{"compound": "HfZr5N6", "space_group": "P63/mcm", "system": "(11-21) surface", "method": "PBEsol", "specific surface energy [J/m2]": 2.36}
{"compound": "cubic Zn2Sb2O7", "space_group": "Fd-3m", "method": "HSE06", "computed direct gap Eg^dir [eV]": 3.36, "calculated density [g/cc]": 6.35, "signed distance to the hull of all other phases (positive above) [meV atom⁻¹]": 132}
{"compound": "Cs2Pd3", "space_group": "R-3m", "method": "r2SCAN", "calculated density [g/cc]": 5.77, "signed distance to the hull of all other phases (positive above) [meV atom⁻¹]": 165, "cohesive energy Ec [eV/atom]": 2.62, "electronic DOS g(EF) [per eV per atom]": 0.47}
{"compound": "delta-K3AlF6", "method": "AFQMC on the volume (with the RPA's size correction and r2SCAN's curve)", "AFQMC bulk modulus [GPa]": 47, "volume from auxiliary-field quantum Monte Carlo [A^3/atom]": 15.51}
{"compound": "orthorhombic YCu4Al (201)", "space_group": "Cmmm", "method": "r2SCAN", "specific surface energy [J/m2]": 1.64}
{"compound": "hexagonal Hf2S", "space_group": "P63/mmc", "method": "r2SCAN", "magnetic moment per atom [μB/atom]": 0.00}
{"compound": "rhombohedral Cs3Au3As2", "space_group": "R-3m", "method": "r2SCAN", "volume [A^3/atom]": 33.8}
{"compound": "tetragonal Ca8Y", "space_group": "I4/mmm", "method": "r2SCAN", "enthalpy of formation [eV/atom]": 0.06}
{"compound": "triclinic Li4Ni3Ti3Nb2O16", "space_group": "P1", "method": "r2SCAN+U", "enthalpy of formation [eV/atom]": -2.59}
{"compound": "ThCu4Hg", "space_group": "F-43m", "method": "r2SCAN", "calculated density [g/cc]": 11.75, "signed distance to the hull of all other phases (positive above) [meV atom⁻¹]": 5, "cohesive energy Ec [eV/atom]": 3.84}
{"compound": "delafossite LaCuO2", "space_group": "R-3m", "method": "the RPA on the bulk modulus (on r2SCAN's orbitals)", "random phase approximation (RPA) bulk modulus B [GPa]": 108.8, "expt.": "bulk modulus = 154 GPa (delafossite, rhombohedral, powder, high-pressure XRD)"}
{"compound": "cubic Dy4NiTl (111)", "space_group": "F-43m", "system": "without spin polarization", "method": "r2SCAN", "specific surface energy [J/m2]": 1.07}
{"compound": "cubic Ti3SnN", "space_group": "Pm-3m", "method": "r2SCAN", "volume [A^3/atom]": 14.9}
{"compound": "monoclinic Y13Co2", "space_group": "C2/m", "method": "r2SCAN", "volume [A^3/atom]": 30.1}
{"compound": "CaTiTeO6", "space_group": "P312", "method": "HSE06", "computed energy band gap [eV]": 4.29}
{"compound": "ZnIn2SnSb4", "space_group": "I-42m", "method": "r2SCAN+rVV10", "shear modulus of elasticity [GPa]": 24.4, "elastic modulus [GPa]": 63}
{"compound": "tetragonal BeCdSn2P4 (121)", "space_group": "I-4", "method": "r2SCAN+rVV10", "specific surface energy [J/m2]": 0.92}
{"compound": "wolframite-type FeWO4", "method": "r2SCAN+U", "enthalpy of formation [eV/atom]": -2.04, "expt.": "formation enthalpy = -1155 kJ/mol (298 K)"}
{"compound": "orthorhombic GdNiSi2 (001)", "space_group": "Cmcm", "method": "r2SCAN", "specific surface energy [J/m2]": 1.48}
{"compound": "hexagonal MnFe6Ge6", "space_group": "P6/mmm", "method": "r2SCAN", "shear modulus of elasticity [GPa]": 73, "elastic modulus [GPa]": 182}
{"compound": "tetragonal Mg2Ru2O7", "space_group": "I4122", "system": "u: 5.0, double counting: following, bands: pbesol, kelvin: 600", "method": "PBEsol+DMFT at 600 K with U = 5 eV, paramagnetic", "DMFT gap in the paramagnetic phase [eV]": 0.0, "maximum persistent local moment μ_loc (one Cartesian component, paramagnetic DMFT) [Bohr magnetons]": 0.86, "largest unscreened (instantaneous) local moment along one axis within DMFT [Bohr magnetons]": 1.89}
{"compound": "karrooite (MgTi2O5)", "space_group": "Cmcm", "method": "the RPA on formation and cohesion (on r2SCAN's orbitals)", "remark": "from hcp Ti", "energy of formation from the elements within the RPA [eV/atom]": -3.19, "expt.": "formation enthalpy = -2508.1 kJ/mol (298 K)"}
{"compound": "tetragonal CuAuSn", "space_group": "I4/mmm", "method": "r2SCAN+rVV10", "magnetic moment per atom [μB/atom]": 0.00}
{"compound": "orthorhombic Sc3OsC4", "space_group": "Immm", "method": "the RPA on formation and cohesion (on r2SCAN's orbitals)", "cohesive energy E_coh from ACFDT-RPA [eV/atom]": 6.64, "energy of formation from the elements within the RPA [eV/atom]": -0.531}
{"compound": "HgCd4S5", "space_group": "I-4", "system": "(121) surface", "method": "r2SCAN+rVV10", "remark": "may be polar", "specific surface energy [J/m2]": 0.67}
{"compound": "Ir3Si2", "space_group": "P-3m1", "system": "(10-12) surface", "method": "r2SCAN", "work function φ [eV]": 5.16}
{"compound": "zincblende BP", "space_group": "F-43m", "method": "HSE06", "computed direct gap Eg^dir [eV]": 4.35, "calculated density [g/cc]": 3.00, "signed distance to the hull of all other phases (positive above) [meV atom⁻¹]": -303, "expt.": "density = 2.97 g/cm³ (sphalerite, theoretical (X-ray) density); BP (F-43m): smallest direct gap = 4.25 eV (film, photo- and electroreflectance)"}
{"compound": "Ag2MgGeO4", "space_group": "I-4", "method": "r2SCAN", "compression modulus [GPa]": 103}
{"compound": "Pb2MgWO6", "space_group": "Fm-3m", "method": "AFQMC on cohesion (against r2SCAN)", "ΔE_coh (AFQMC − DFT) [eV/atom]": 0.10}
{"compound": "monoclinic Cu2ZnSiTe2Se2", "space_group": "C2", "method": "r2SCAN+rVV10", "calculated density [g/cc]": 5.61, "signed distance to the hull of all other phases (positive above) [meV atom⁻¹]": 35, "cohesive energy Ec [eV/atom]": 3.46}
{"compound": "orthorhombic ErNiAl4", "space_group": "Cmcm", "method": "r2SCAN", "remark": "4f moments left out", "magnetic moment per atom [μB/atom]": 0.00}
{"compound": "tetragonal Y2MoO6", "space_group": "P42/mnm", "method": "HSE06", "computed energy band gap [eV]": 3.27}